| Compound | Symmetry | Case | Functional | Remark | Result | observed |
|---|---|---|---|---|---|---|
| YCoIn2 | Cmcm | - | HSE06 hybrid DFT | - | formation energy -0.21 eV/atom | - |
| Y6TeO12 | R-3 | - | GGA-PBEsol | - | calculated minimum direct band gap 3.075 eV | - |
| Sb2O2Se | I4/mmm | - | CAM-B3LYP | - | calculated Eg 3.10 eV | - |
| CdHg2Zn2Se5 | I-4m2 | biaxial ε∥ = -2%, (001) plane | HSE06 hybrid DFT | - | calculated Eg 0.92 eV | - |
| CaBa3 | Fm-3m | - | HSE06 hybrid DFT | doubtful: it includes the strain energy of another functional's geometry | formation energy 0.03 eV/atom | - |
| Nb2Fe | P-3m1 | under 2.5 GPa pressure | PBEsol+DMFT | - | largest long-lived d-shell local moment in the paramagnetic state 0.471 μ_B; maximum short-time (τ = 0) d-shell moment 1.839 μ_B; m*/m_band 1.424 | - |
| Ba2AgCuSb2 | P-6m2 | - | DFT-LDA | - | calculated Eg 0.00 eV | - |
| Pb3Si5 | I-42m | - | r2SCAN+rVV10 | - | volume per atom 27.0 Å³/atom | - |
| In4SbP3 | Pm-3m | - | HSE06 hybrid DFT | doubtful: the k-mesh, or the interpolation on it, may be too coarse | mean density of states in a window of roughly ±0.2 eV centred on EF 0.348 states/eV per atom | - |
| ScSeF | C2/m | - | rVV10 | without LO-TO splitting | highest Γ-point phonon frequency 376 cm^-1 | - |
| In2B4As3N3 | P3m1 | - | HSE06 hybrid DFT | - | mean density of states in a window of roughly ±0.4 eV centred on EF 0.105 states/eV per atom | - |
| Ba3V2O8 | R-3m | - | r2SCAN meta-GGA | - | wavenumber of the lowest-lying optical phonon at the Brillouin zone centre (negative if imaginary) 40.88 cm^-1 | - |
| MgZnZr6O2 | Fm-3m | - | MACE-MPA-0 (machine-learned potential) | - | Debye temperature from elastic constants 379.6 K | - |
| InHf2Ti | P4/mmm | - | GGA-PBEsol | - | wavenumber of the lowest-lying optical phonon at the Brillouin zone centre (negative if imaginary) 80.32 cm^-1 | - |
| WMo3Ru4 | P-6m2 | - | WC | - | mean density of states in a window of roughly ±0.2 eV centred on EF 0.888 states/eV per atom | - |
| Fe2As | P4/nmm | - | HSE03 | - | calculated Eg 0.00 eV | band gap = 0 eV (metallic, no gap) |
| Ca2Mn3AgGe4 | C222 | - | SevenNet-l3i5 (machine-learned potential) | - | volume per atom 18.7 Å³/atom | - |
| beta-beryllium monoxide | - | biaxial ε∥ = +1%, (110) plane | Tersoff (force field) | - | volume per atom 8.1 Å³/atom | unstrained BeO (P42/mnm): volume = 6.97 Å³/atom (diffraction) |
| Ba4As2HBr | R-3m | biaxial ε∥ = -1.5%, (0001) plane | DSH | - | calculated minimum direct band gap 2.533 eV | - |
| Ti2Se | P4/nmm | same cell size and shape as Zr2Se | GGA-PBEsol | - | mean density of states in a window of roughly ±0.2 eV centred on EF 0.688 states/eV per atom; direction-averaged Drude plasma frequency 2.443 eV; intraband plasma energy for polarisation parallel to the basal plane 2.927 eV; c-axis Drude plasma frequency 0.881 eV; bulk resistivity × MFP, directional mean 23.07 10⁻¹⁶ Ω m²; ρ0λ within the basal plane 16.19 10⁻¹⁶ Ω m² | - |
| Mg5SeS2Te2 | Imm2 | - | MS0 | - | electron band mass 0.26 m_0 | - |
| CsRbAuSb | P21/m | on the lattice of CsRbAgSb | HSE06 hybrid DFT | - | calculated Eg 1.54 eV | - |
| HfTaGe4 | C2/m | - | GGA-PBEsol | without LO-TO splitting | highest Γ-point phonon frequency 200 cm^-1 | - |
| YTeI | Pmmn | - | rev-vdW-DF2 | - | wavenumber of the lowest-lying optical phonon at the Brillouin zone centre (negative if imaginary) 43.44 cm^-1 | - |